wolframite InTaO4 [P2/c] / PET-MAD, Reuss's bound at 300 K, on a structure that the potential relaxed and DFT didn't / bulk modulus B0: 180 GPa; vs lab value: bulk modulus = 179 GPa (powder, X-ray diffraction under pressure)
ReB4 (rhenium tetraboride) [P63/mmc] / LDA / bulk modulus B0: 336 GPa
skutterudite LaRu4Sb12 / PBEsol / bulk modulus B0: 107 GPa; vs lab value: bulk modulus = 98 GPa (filled skutterudite)
MAX-phase CGeTi2 / SCAN / bulk modulus B0: 170 GPa; vs lab value: bulk modulus = 211 GPa (MAX phase)
α-titanium aluminum carbide 312 / BEEF-vdW / bulk modulus B0: 159 GPa; vs lab value: bulk modulus = 165 GPa (295 K)
orthorhombic cesium lead tribromide / B3LYP / bulk modulus B0: 17 GPa; vs lab value: bulk modulus = 15 GPa (orange 3D perovskite, single crystal, high-pressure single-crystal XRD)
sillenite bismuth silicon oxide / LAK / bulk modulus B0: 60 GPa; vs lab value: bulk modulus = 63 GPa (powder, synchrotron X-ray diffraction under pressure)
rock-salt cesium hydride [Fm-3m] / rVV10 / bulk modulus B0: 12 GPa; vs lab value: bulk modulus = 8 GPa (NaCl structure)